Calculated properties

formula  space group  case  method  remark  result  experiment
UPdBi2  P4/nmm  -  DFT (r2SCAN)  -  density of states within about 0.4 eV of the Fermi energy 0.655 states/eV per atom; maximum local spin moment 2.597 μB  -
SnSi4C3Ge2  No. 44  (100)-plane biaxial strain: +1%  rev-vdW-DF2  -  density of states within about 0.2 eV of the Fermi energy 0.170 states/eV per atom; ΔE vs. the undeformed cell 0.846 meV per atom; average in-plane stress (tensile positive) 0.943 GPa  -
CsRbK2Pt2Te4  C2  +0.5% biaxial strain in the (010) plane  hybrid DFT (HSE06)  -  calculated bandgap 1.65 eV  -
BaMnOsO6  No. 149  (0001)-plane biaxial strain: -3%  PBEsol+U  -  net magnetization 0.56 μB per atom  -
SbGaSeTe2  No. 160  -  rev-vdW-DF2  -  E_form -0.20 eV atom⁻¹  -
RbAuC2  No. 123  -  DFT (LDA)  -  volume per atom 24.2 Å³ per atom  -
ZrTa3O6  No. 148  -  evGW0@r2SCAN  -  calculated E_g^dir 2.461 eV  -
Cs2LiInCl6  No. 225  -  hybrid DFT (HSE06)  -  calculated bandgap 4.34 eV  -
Ba3Ni2O5  No. 71  -  CHGNet 0.3.0 (machine-learned potential)  -  volume per atom 17.0 Å³ per atom  -
Cr3PtN  P-4m2  -  DFT-PBEsol  -  volume per atom 11.1 Å³ per atom  -
Sn3Zn3Se5Te  No. 156  -  DFT-PBEsol  -  crystal density 6.531 g/cm³; mean nearest-neighbor separation 2.758 Å; lattice parameter along the a axis 3.984 Å; c lattice constant 19.88 Å; ⟨d⟩ from the Zn site to its 6 NNs 2.720 Å  -
C28H18N2O2  No. 14  -  r2SCAN+D3(BJ)  -  largest H–ligand distance in the first coordination shell 1.083 Å  -
PtAgCuAl  No. 47  (001)-plane biaxial strain: +0.8%  PET-MAD-S 1.6 (machine-learned potential)  -  volume per atom 14.5 Å³ per atom  -
Cs2ScI5  No. 123  uniaxial strain ∥ [001]: +0.75%  hybrid DFT (HSE06)  doubtful  electron band mass 2.39 m_e  -
Cu4P3S4  No. 2  (001)-plane biaxial strain: -2.4%  MACE-MPA-0 (machine-learned potential)  -  volume per atom 18.5 Å³ per atom  -
Sr2CaBr6  No. 12  -  rev-vdW-DF2  -  calculated bandgap 4.08 eV  -
Ti2MnFe  No. 225  -  DFT-PBEsol  -  lattice parameter along the a axis 5.849 Å; crystal density 6.854 g/cm³; mean nearest-neighbor separation 2.533 Å  -
Ba2NiI  No. 11  -  PBEsol+DMFT  -  calculated bandgap 0.00 eV  -
silicon dioxide  No. 182  -  DFT (LDA)  -  calculated E_g^dir 5.423 eV  SiO2 (P42/mnm): optical gap = 8.75 eV (single crystal, 290 K, optical absorption threshold)
tellurium(IV) oxide  No. 15  sheared by +1.5% between the [100] and [010] axes  r2SCAN+rVV10  -  direction-averaged hole mass m_h (harmonic mean) 0.963 m_e; ΔE vs. the undeformed cell 0.199 meV per atom; tangential stress 0.271 GPa  -
Rb2PuO2Cl4  C2/m  +2.4% biaxial strain in the (001) plane  mBEEF  -  calculated bandgap 1.32 eV  -
GaAl3P3Sb  R3m  -  DFT (r2SCAN)  -  transverse sound velocity v_t of the polycrystalline aggregate 3.708 km/s; elastic-constant Debye temperature T_D 434.3 K  -
Al4NP2Sb  No. 38  -  DFT (r2SCAN)  -  volume per atom 19.4 Å³ per atom  -
Hf3ZrPd4Ge4  Pm  +1% biaxial strain in the (001) plane  DFT (r2SCAN)  -  largest Hf–ligand distance in the first coordination shell 3.510 Å; lattice strain perpendicular to the (001) planes -0.741 %  -